Computed values

ZnLiKS2 (I-4m2); PET-MAD-S 1.6 (machine-learned potential); formation energy per atom: -1.3 eV/atom
Lu3SeP2 (Immm); PET-OMat-S (machine-learned potential); G_VRH: 59.59 GPa; aggregate Young's modulus Y (VRH): 146.7 GPa; Poisson's ratio from the Hill-averaged bulk and shear moduli: 0.231; polycrystalline longitudinal sound velocity: 4.464 km/s; aggregate shear-wave velocity V_S: 2.641 km/s; Debye temperature from elastic constants: 312.9 K
stannite-type SnCdCu2Te4; DFT-HSE06; cell volume per atom: 31 Å³/atom
NiPtSi (F-43m), fixed PtPdSi cell; DFT-r2SCAN (remark: doubtful); electronic density of states near the Fermi level (within about 0.2 eV): 0.574 states/eV per atom; average Fermi velocity: 5.281 10⁵ m/s; max. atomic spin moment m_s: 0.001 Bohr magnetons
ordered GaSi0.25Ge0.75Te (Cm); rVV10; bulk elastic modulus: 33 GPa
K6O2S (P-31m), at 1.5 GPa; DFT-HSE06; lattice parameter along the a axis: 6.835 Å; c: 6.364 Å; crystallographic density D_x: 1.926 g cm⁻³; avg. NN distance r_NN: 2.625 Å; shortest K–neighbor distance in the first coordination shell: 2.563 Å; longest center-to-vertex distance in the K coordination polyhedron: 2.563 Å
ordered Sc0.75In0.25N (Pm-3m), P = 3 GPa; DFT-HSE06; computed minimum direct band gap: 1.782 eV
Zr3N4 (R-3m); GW (G₀W₀@HSE06); computed minimum direct band gap: 1.950 eV [lab value: Zr3N4 (cubic Th3P4 type, I-43d): band gap 1.6 eV (direct; spectroscopy combined with theory, soft X-ray spectroscopy)]
ordered Mo0.5W0.5C (P-1); r2SCAN-L; electronic density of states near the Fermi level (within about 0.4 eV): 0.479 states/eV per atom; ΔH_mix relative to WC (Cmcm) and MoC (Cmcm): -5.629 meV per atom
kesterite SnZnAg2S4; DFT-HSE06; computed band gap E_g: 1.7 eV
Ga2ZnAuLa (I-4m2); vdW-DF3-opt1; cell volume per atom: 20 Å³/atom
D019 SnNi3, (10-10) biaxial strain, ε_∥ = +1.6%, ε_⊥ = 0; WC; computed band gap E_g: 0.0 eV [lab value: unstrained SnNi3 (P63/mmc): band gap 0 eV (a metal, no gap)]